DFT results

TiMoN2 [P-6m2] | r²SCAN | formation energy -1.2 eV atom⁻¹
titanium tantalum niobium nitride (TiTaNb₂N₄) [P3m1] | LDA (remark: doubtful: it includes the strain energy of another functional's geometry) | formation energy -1.6 eV atom⁻¹
MoNi intermetallic [R3̄m] | WC (remark: doubtful: it includes the strain energy of another functional's geometry) | formation energy 0.2 eV atom⁻¹
A15 Nb3Ga [Pm-3n] | GGA-PBE | formation energy -0.2 eV atom⁻¹
CrB-type CaSi [Cmcm] | PBE+D3(BJ) | formation energy -0.6 eV atom⁻¹ [observed: formation enthalpy -99.2 kJ/mol (give or take 0.023, at 298 K, from vapour pressures by Knudsen effusion)]
TaAlN₂O [C2/m] | MACE-MPA-0 (machine-learned potential) | formation energy -1.5 eV atom⁻¹
SnSi₅Ge₆ [P3m1] | GGA-PBEsol | formation energy 0.1 eV atom⁻¹
gallium aluminum arsenide (GaAl₃As₄) [R3m] | GGA-PBEsol | formation energy -0.4 eV atom⁻¹
ZnSiN₂ [R3m] | PBE+D3 (remark: doubtful: it includes the strain energy of another functional's geometry) | formation energy -0.6 eV atom⁻¹
Ge₃Si₇ [R3m] | TPSS (remark: doubtful: it includes the strain energy of another functional's geometry) | formation energy 0.0 eV atom⁻¹
Al4P3 [R-3m] | LDA | formation energy -0.3 eV atom⁻¹
WVS3Te [P3m1] | PBE+D3(BJ) | formation energy -0.7 eV atom⁻¹